Simulation summary

| formula | symmetry | case | functional | remark | result | lab value |
|---|---|---|---|---|---|---|
| (100)-oriented ZrTiSi2 surface | Pmn2_1 | 7.5 Å thin film | DFT (PBE) | - | vacuum work function 3.7 eV | - |
| (11-20)-oriented GdYSb2 surface | R-3m | 4.4 Å thin film | DFT (PBE) | - | surface energy γ 0.9 J/m^2 | - |
| Rb4Ca3CdCl12 | Im-3m | - | DFT-LDA | - | electron band mass 0.45 m_e | - |
| GaAl2PAs2 | P3m1 | neutral arsenic-on-gallium antisite, 24-atom supercell, referenced to the pure elements | r2SCAN meta-GGA | doubtful: it includes the strain energy of another functional's geometry | defect formation energy 2.5 eV | - |
| (110)-oriented TaNb3 surface | Fm-3m | 9.4 Å thin film | DFT (PBE) | - | average nearest-neighbor distance 2.771 angstrom; slab thickness between the outermost nuclei 6.840 angstrom; smallest interatomic separation 2.758 angstrom | - |
| In4AlPAs4 | R3m | (11-20) surface, 4.3 Å film | DFT (PBE) | - | average nearest-neighbor distance 2.536 angstrom; slab thickness between the outermost nuclei 2.852 angstrom; smallest interatomic separation 2.424 angstrom | - |
| GeLuScTiO6 | R3 | - | MACE-MPA-0 (machine-learned potential) | - | G_H 47.87 GPa; E_Hill 129.2 GPa; elastic stiffness constant C11 205.1 GPa; elastic stiffness constant C12 119.8 GPa; elastic stiffness constant C13 112.6 GPa; elastic stiffness constant C33 187.8 GPa | - |
| cubic mercuric telluride | F-43m | - | DFT-LDA | - | average volume per atom 34 Å^3/atom | volume 33.70 Å³/atom (diffraction) |
| Li2MnO2 | P-3m1 | - | SevenNet-l3i5 (machine-learned potential) | - | average volume per atom 10 Å^3/atom | volume 9.38 Å³/atom (diffraction) |
| WSTe | R3m | two-dimensional (2D) nanosheet, 2 ML | optB88-vdW | - | cleavage energy E_cl 0.6 J/m^2 | - |
| H2CdO2 | P-3m1 | sheet, 2 layers | DFT-LDA | - | electron affinity (EA) 2.4 eV | - |
| Se (selenium) | P3_121 | - | PBE+D3(BJ) | - | ρ 5.364 g/cm³; average nearest-neighbor distance 2.444 angstrom; lattice constant a 4.063 angstrom; c-axis length 5.131 angstrom; average bond length from Se to its 2 closest atoms 2.444 angstrom | density 4.81 g/cm³ (gray (metallic), hexagonal, 293 K), a = 4.364, c = 4.959 Å (trigonal (A8)) |